First-principles data

Within PET-OMat-S (machine-learned potential), Cd2Hg2ZnS5 in Imm2 is found to have an E_form of -0.5 eV/atom.
Within PET-OMat-S (machine-learned potential), ordered FeSe0.5Te0.5 in P-6m2 is found to have a V/N of 18 Å^3/atom.
Within r²SCAN+rVV10, a substitutional Nb impurity at the Hf site (Nb_Hf) in HfZrSe2Te2 in P-3m1 (1 in every 4 substituted) (remark: doubtful) is found to have a density of states within about 0.4 eV of the Fermi energy of 0.300 states/eV per atom.
Within r²SCAN, Cl substituting for O (site 3 of 3) in GeSn3O8 in Immm (1 in 16) is found to have a computed width of the largest electronic gap close to EF of 1.056 eV and a computed energy of the lowest unoccupied state relative to the highest occupied state of 0.000 eV.
The (11-20) facet of TaInSe2 in P-6m2 (8.5 Å thick) was studied in GGA-PBE (remark: doubtful: it includes the strain energy of another functional's geometry), where its γ_surf equals 0.8 J m⁻².
Within GGA-PBE, a substitutional O impurity at the N site (O_N) (site 3 of 4) in alpha-Ge3N4 (1 in every 16 substituted) is found to have an a of 8.407 Å, a unit cell dimension c of 6.030 Å, an average distance from the dopant site to its 3 nearest neighbors of 1.950 Å and a per-atom volume change ΔV/V0 of 1.940 %.
Within GGA-PBE, a neutral Cd vacancy defect (Vac_Cd) (next to 1 Se and 3 Te) in Cd3SeTe2 in P3m1 (pure-element reservoirs, 24-atom supercell) is found to have a ΔEf of 2.6 eV.
BaSrTi2O6 in R3m was studied in GGA-PBE, where its density equals 5.388 g/cm3, its average nearest-neighbour interatomic distance equals 2.048 Å, its a equals 5.651 Å, its unit cell dimension c equals 13.93 Å, its Ba–neighbour distance averaged over the 12 closest atoms equals 2.834 Å and its Sr–neighbour distance averaged over the 12 closest atoms equals 2.835 Å.
alpha-V2O5 in Pmmn was studied in GGA-PBEsol, where its V/N equals 13 Å^3/atom. In the lab, V2O5 (Pmmn) shows a volume of 12.80 Å³/atom (292 K, diffraction).
Within rev-vdW-DF2, GeBiSbSe4 in R3m is found to have an a of 4.061 Å, a unit cell dimension c of 39.18 Å, a density of 6.404 g/cm3, an average nearest-neighbour interatomic distance of 2.812 Å and an average interlayer spacing of 13.06 Å.
HfSc3N4 in Pm-3m was studied in WC (remark: doubtful), where its density of states within about 0.4 eV of the Fermi energy equals 0.143 states/eV per atom.
Within LDA, TaNbN in P4/nmm is found to have a density of states within about 0.2 eV of the Fermi energy of 0.545 states/eV per atom.
Within MACE-MPA-0 (machine-learned potential), Bi3SbPO4Cl in Cm is found to have an E_form of -1.0 eV/atom.
The (0001) facet of 2H-Ag (4.8 Å thick) was studied in PW91 (remark: doubtful), where its density of states within about 0.2 eV of the Fermi energy equals 0.288 states/eV per atom.
Within LDA, the (100) surface of Ga2SeS in Pmn21 (3.7 Å film) (remark: doubtful: it includes the strain energy of another functional's geometry) is found to have a γ_surf of 0.4 J m⁻².
A neutral Se-on-W antisite (site 1 of 3) in NbW3Se8 in Pmm2 (24-atom cell, from the pure elements) was studied in PBE+D3(BJ), where its ΔEf equals 4.4 eV.